DFT results

At the GGA-PBEsol level, cubic Pb₂Ge (lead germanide) (space group Fm3̄m) shows a heat of formation of 0.14 eV/atom.

At the r²SCAN level, trigonal GeSi₅ (space group P3m1) shows a heat of formation of 0.01 eV/atom.

At the PET-OMat-S+D3(BJ) (machine-learned potential) level, ScAl3N4 (space group P3m1) shows a heat of formation of -1.54 eV/atom.

According to WC, monoclinic AlGa₃P₂As₂ (space group Cm) (remark: doubtful: it includes the strain energy of another functional's geometry) has a heat of formation of -0.39 eV/atom.

According to GGA-PBEsol, orthorhombic Ag₃LiS₂ (silver lithium sulfide) (space group Ibam) has a heat of formation of -0.36 eV/atom.

At the GGA-PBE level, a nanosheet of Mo₂Se₃Te shows a heat of formation of -0.57 eV/atom.

According to PBE+U, hexagonal EuNb₆Cd₂Sn₄ intermetallic (space group P6/mmm) has a heat of formation of -0.06 eV/atom.

At the GGA-PBE level, trigonal ScInAlN₃ (scandium indium aluminum nitride) (space group P3m1) shows a heat of formation of -0.81 eV/atom.

According to r²SCAN, InBP2 (space group R3m) has a heat of formation of 0.07 eV/atom.

At the MACE-MPA-0 (machine-learned potential) level, trigonal TaGeC₂ (space group P3m1) (P3m1 configuration, 12% heteroatomic pairs) shows a heat of formation of 0.17 eV/atom.

At the PET-MAD-S 1.6 (machine-learned potential) level, trigonal Bi₂Sc₂AsCl (space group P3m1) (remark: doubtful: it includes the strain energy of another functional's geometry) shows a heat of formation of -0.69 eV/atom.

At the optB88-vdW level, TaVMo (space group P3m1) shows a heat of formation of -0.07 eV/atom.

According to optB88-vdW, AlBNSb (space group Cm) has a heat of formation of -0.19 eV/atom.

According to PBE+D3(BJ), orthorhombic AuCuSn₈ intermetallic (space group C222) has a heat of formation of -0.02 eV/atom.

According to MACE-MPA-0 (machine-learned potential), tetragonal AuIn₃ intermetallic (space group I4/mmm) has a heat of formation of -0.03 eV/atom.

According to LDA, MgGeSi2N4 (space group I-4) has a heat of formation of -0.94 eV/atom.

In experiments on PtSb2 (Pa-3), the formation enthalpy is -0.5514 eV/atom (powder, high-temperature direct synthesis calorimetry). According to WC, trigonal PtSb₂ (platinum antimonide) (space group P3̄m1) (remark: doubtful: it includes the strain energy of another functional's geometry) has a heat of formation of -0.34 eV/atom.

At the r²SCAN level, tetragonal NaBiS₂ (sodium bismuth sulfide) (space group I4₁/amd) shows a heat of formation of -0.87 eV/atom.

At the GGA-PBEsol level, rhombohedral Mg₅S₃Se₂ (space group R3m) shows a heat of formation of -1.33 eV/atom.

At the SevenNet-0 (machine-learned potential) level, trigonal Ti₂Si₃C₅ (space group P3m1) shows a heat of formation of -0.26 eV/atom.

At the GGA-PBEsol level, monoclinic Sc₂In₂Al₃N₇ (scandium indium aluminum nitride) (space group Cm) shows a heat of formation of -1.01 eV/atom.

At the MS2 level, trigonal Pb₂GeGa₅ (space group P3m1) (remark: doubtful: it includes the strain energy of another functional's geometry) shows a heat of formation of 0.15 eV/atom.

According to GGA-PBE, trigonal SnSiGe₂ (space group P3m1) has a heat of formation of 0.10 eV/atom.

At the r²SCAN level, tetragonal RuRh₄Al₅ intermetallic (space group P4/m) (remark: doubtful: it includes the strain energy of another functional's geometry) shows a heat of formation of -1.13 eV/atom.

According to SevenNet-l3i5 (machine-learned potential), monoclinic TaAsO (space group C2/m) has a heat of formation of -1.16 eV/atom.

At the MACE-MPA-0 (machine-learned potential) level, rhombohedral Pb₅STe₄ (space group R3m) shows a heat of formation of -0.28 eV/atom.

At the GGA-PBE level, orthorhombic Ni₂GeAs (space group Pmmn) shows a heat of formation of -0.28 eV/atom.

At the GGA-PBEsol level, rhombohedral Ti₂Nb₂VN₅ (titanium niobium vanadium nitride) (space group R3m) (remark: doubtful: it includes the strain energy of another functional's geometry) shows a heat of formation of -1.71 eV/atom.

As measured, Cu3AsS3 (phase not stated) has a formation enthalpy of -163.9 kJ/mol (298 K, EMF). At the GGA-PBEsol level, rhombohedral Cu₃AsS₃ (space group R3c) shows a heat of formation of -0.18 eV/atom.

At the GGA-PBEsol level, rhombohedral Li₄CoZnIn₂ intermetallic (space group R3m) shows a heat of formation of -0.14 eV/atom.

Experiment gives ZnSnAs2 (I-42d) a formation enthalpy of -58.6 kJ/mol. At the PET-OMat-S (machine-learned potential) level, chalcopyrite ZnSnAs2 (space group I-42d) shows a heat of formation of -0.18 eV/atom.

At the GGA-PBE level, GaAlSb2 (space group Pmn21) shows a heat of formation of -0.17 eV/atom.